Simulation summary

Ni8Al3C [P422] by r2SCAN meta-GGA → calculated band gap 0.00 eV
W2Zr2S7Se [P3m1], on the lattice of W2Mo2S7Se by HISS+SOC → calculated band gap 0.00 eV
ordered ZnSe0.6Te0.4 [C2/m], lattice parameters set to Sn5Se3Te2 values by HSE06 hybrid DFT → calculated band gap 1.27 eV
BaCaN4 [C2] by HSE06 hybrid DFT → calculated band gap 0.00 eV
AgInGa [Ima2] by HSE06 hybrid DFT → calculated band gap 0.00 eV
CaAg4P2 [Cmmm], +1.6% biaxial strain parallel to (001) by HSE06 hybrid DFT → calculated band gap 0.00 eV
LaScSi [P4/nmm] by rev-vdW-DF2 → calculated band gap 0.00 eV
Na2PbSnCl6 [R3] by PBE0 → calculated band gap 4.92 eV
ZrN [P-62m], lattice parameters set to ZrO values by HSE06 hybrid DFT → calculated band gap 0.00 eV; vs experiment: unstrained ZrN (NaCl type, Fm-3m): band gap 0 eV (a metal, no gap)
TiCuAl [Imma] by optB86b-vdW → calculated band gap 0.00 eV
Ga2NAs [P3m1], +1% biaxial strain in the (11-20) plane by HSE06 hybrid DFT → calculated band gap 0.00 eV
SrMgAu2Sn2 [P-3m1] by r²SCAN+SOC → calculated band gap 0.00 eV
GaAlBP3 [Imm2] by evGW@r²SCAN → calculated band gap 1.72 eV
ordered Sn0.5Si0.5O2 [Cmmm], -4.5% biaxial strain parallel to (001) by TASK → calculated band gap 4.91 eV
ordered AgIn0.5Ga0.5Br2I2 [P1] by GW (G0W0 from r²SCAN) → calculated band gap 4.15 eV
B3P2Sb [Imm2], under uniaxial strain of +2.4% in the [100] direction by PBEsol+D3(BJ) → calculated band gap 0.49 eV
Ba4N2Se [Cmcm] by DD-r²SCANH → calculated band gap 1.14 eV
Rb2LiInF6 [Fm-3m] by HSE06 hybrid DFT → calculated band gap 7.79 eV
Ti2Ru4NiAl3 [P4mm] by HSE06 hybrid DFT → calculated band gap 0.00 eV
SnCd5S2Te4 [Cm] by HISS+SOC → calculated band gap 0.00 eV
Mg2Hg5Te7 [R3m] by HSE06 hybrid DFT → calculated band gap 0.36 eV
Nb4B2SnS [P-6m2] by DFT-LDA → calculated band gap 0.00 eV
Ti5VNiPd [Pmm2], +4.5% biaxial strain parallel to (100) by rVV10 → calculated band gap 0.00 eV
ordered RbCaAs0.5Sb0.5 [P4mm] by PBEsol+D3 → calculated band gap 1.29 eV
ordered AlAs0.4Sb0.6 [R-3m], -2% biaxial strain parallel to (11-20) by HSE06 hybrid DFT → calculated band gap 0.00 eV
MgAuSb [F-43m] by r²SCAN-L → calculated band gap 0.00 eV
HfAuIn [P4/nmm] by rSCAN → calculated band gap 0.00 eV
LiHfIrSn [F-43m] by B3PW91 → calculated band gap 2.74 eV
YRhAl5 [P4/mmm] by HSE06 hybrid DFT → calculated band gap 0.00 eV
ordered Hg0.75Zn0.25S0.25Te0.75 [R3m], (11-20)-plane biaxial strain: +2.4%, cell clamped out of plane by DFT-LDA → calculated band gap 0.00 eV
HfNbSi [Ima2] by HISS → calculated band gap 0.00 eV
HfSe3 [P21/m], -0.75% uniaxial strain along [010] by DFT-LDA (remark: doubtful: the gap is so narrow that the bands may be crossed or inverted) → calculated band gap 0.13 eV; vs experiment: unstrained HfSe3 (P21/m): band gap 1.02 eV